DFT results

Within HSE06, LuAgTe2 (space group P-3m1) is found to have a computed band gap of 1.24 eV.
Within HSE06, CaGa2TeO6 (space group C2/c) is found to have a computed band gap of 4.36 eV.
CaPd2As2 (space group I4/mmm) was studied in HSE06, where its computed band gap equals 0.00 eV. As measured, it has a band gap of 0 eV (a metal, no gap).
Cr2Am(P2O7)2 (space group P-1) was studied in HSE06, where its computed band gap equals 1.81 eV.
Within HSE06, C40 CrSi2 (space group P6222) is found to have a computed band gap of 1.38 eV. As measured, it has a band gap of 0.35 eV (C40 hexagonal, indirect).
NbP4O12 (space group C2/c) was studied in HSE06, where its computed band gap equals 2.37 eV.
Within r2SCAN, La6AuAl2 (space group P-62m) is found to have a computed band gap of 0.00 eV.
Nd7S6Cl9 (space group P2/c) was studied in HSE06 (remark: 4f levels left out), where its computed band gap equals 2.98 eV.
Pd7InSb2As2 (space group I4/mmm) was studied in r2SCAN, where its computed band gap equals 0.00 eV.
Pt4Cu (space group I4/m) was studied in r2SCAN, where its computed band gap equals 0.00 eV.
Within HSE06, Ca2MnCu3As4 (space group P-4m2) is found to have a computed band gap of 0.00 eV.
Within r2SCAN, BaCaMg2In2 (space group P-3m1) is found to have a computed band gap of 0.00 eV.
Within r2SCAN, ScRhPdPt (space group Pmmm) is found to have a computed band gap of 0.00 eV.
Na2PbTcF8 (space group P2/m) was studied in r2SCAN, where its computed band gap equals 2.64 eV.
Within HSE06, Sr2OsO5(OH) (space group P1) is found to have a computed band gap of 1.65 eV.
Ta4Pt5Ge5 (space group I-4) was studied in r2SCAN, where its computed band gap equals 1.28 eV.
Within HSE06, C11H18N8O3 (space group Pmn21) is found to have a computed band gap of 4.85 eV.
Within HSE06, SrFeO3 (space group P21/m) is found to have a computed band gap of 1.52 eV. In the lab, SrFeO3 (Pm-3m) shows a band gap of 0.0 eV (film, ellipsometry).
Tl3BiPu3Se8 (space group R-3m) was studied in r2SCAN+rVV10, where its computed band gap equals 0.00 eV.
Within HSE06, BaMoF5 (space group C2/c) is found to have a computed band gap of 3.79 eV.
Within HSE06, BiGa(SeO3)3 (space group P212121) is found to have a computed band gap of 5.07 eV.
Rb2CeAcSe4 (space group P2/m) was studied in HSE06, where its computed band gap equals 3.12 eV.
Within r2SCAN, Y3PdSe2 (space group Fddd) is found to have a computed band gap of 0.00 eV.
Within HSE06, HfTi2Se6 (space group P-31m) is found to have a computed band gap of 0.35 eV.